Computed values

DFT (r2SCAN) run on Y₂SSe₂ in Immm, #71 finished: volume = 27.9 Å³ per atom
MACE-MPA-0 (machine-learned potential) run on LaY₃Ag₂ in P4/mmm, #123 finished: volume = 27.8 Å³ per atom
rev-vdW-DF2 run on CdSnSeTe in R3m, #160 finished: volume = 33.6 Å³ per atom
DFT (PBEsol) run on La₁₀N₂O₄Se₇S in Cm, #8 finished: volume = 22.8 Å³ per atom
DFT (r2SCAN) run on MnAl₄ in I4/m, #87 (remark: doubtful) finished: volume = 14.5 Å³ per atom
DFT (r2SCAN) run on InFeTa2O8 in Cm finished: volume = 13.6 Å³ per atom
DFT (PBEsol) run on LaCuO₃ in Ama2, #40 finished: volume = 13.6 Å³ per atom; vs observed: LaCuO3 (P4/mmm): volume = 11.59 Å³/atom (diffraction)
DFT (r2SCAN) run on SrAgF₄ in I4/mcm, #140 finished: volume = 15.4 Å³ per atom
DFT (PBEsol) run on InBi (indium bismuthide) in I4/m, #87 finished: volume = 29.4 Å³ per atom; vs observed: InBi (P4/nmm): volume = 29.88 Å³/atom (diffraction)
rev-vdW-DF2 run on Ca2MoO5 in I4mm finished: volume = 16.7 Å³ per atom
MACE-MPA-0 (machine-learned potential) run on La₂I₅ in P2₁/m, #11 (remark: doubtful: it relaxed to a cell whose proportions differ from the given one's by over 8%) finished: volume = 45.5 Å³ per atom; vs observed: volume = 39.52 Å³/atom (293 K, diffraction)
PET-OMat-S (machine-learned potential) run on ScRu₄Sn₃ in I4/mmm, #139 finished: volume = 16.7 Å³ per atom
PET-MAD-S 1.6+D3(BJ) (machine-learned potential) run on HfTiSnS6 in Cm finished: volume = 21.5 Å³ per atom
DFT (r2SCAN) run on ScZr5Zn4 in P4/mmm finished: volume = 19.5 Å³ per atom
DFT (PBEsol) run on CaZnSbH in R3̄m, #166 finished: volume = 20.3 Å³ per atom
DFT (r2SCAN) run on Nb₄VRu₃ in Cmmm, #65 finished: volume = 15.7 Å³ per atom